* triclinic SrBa3N4Br2 (P1): GGA-PBEsol cell volume per atom 23.0 Å^3/atom
* rhombohedral yttrium niobium selenide Y6NbSe12 (R-3): GGA-PBEsol cell volume per atom 25.7 Å^3/atom
* orthorhombic AgPdC4N4 (Cmcm): rVV10 cell volume per atom 18.1 Å^3/atom
* Fe2CoPt6Ni3 (C2/m): optPBE-vdW cell volume per atom 13.8 Å^3/atom
* monoclinic tin selenide SnSe (P21/m), at 1.5 GPa: DFT-LDA cell volume per atom 26.8 Å^3/atom; vs observed: SnSe (Fm-3m) at ambient pressure: volume = 27.27 Å³/atom (diffraction)
* tetragonal lithium zinc aluminum selenide LiZn2AlSe4 (I-42m): HSE cell volume per atom 23.1 Å^3/atom
* In2Ga3P5 (R3m): GGA-PBEsol cell volume per atom 22.2 Å^3/atom
* monoclinic bismuth niobium oxide BiNbO4 (C2/c): MACE-MPA-0 (machine-learned potential) cell volume per atom 13.6 Å^3/atom; vs observed: BiNbO4 (P-1): volume = 13.55 Å³/atom (diffraction)
* Zr2Mo2CN (P2/m): SG4 cell volume per atom 13.9 Å^3/atom
* trigonal SrScZn2Ga2 intermetallic (P-3m1): r²SCAN cell volume per atom 20.9 Å^3/atom
* tetragonal ThSiSe (I4/mmm): MACE-MPA-0 (machine-learned potential) cell volume per atom 23.4 Å^3/atom
* CsMg4SbBi2 (P4/mmm): DFT-LDA cell volume per atom 31.1 Å^3/atom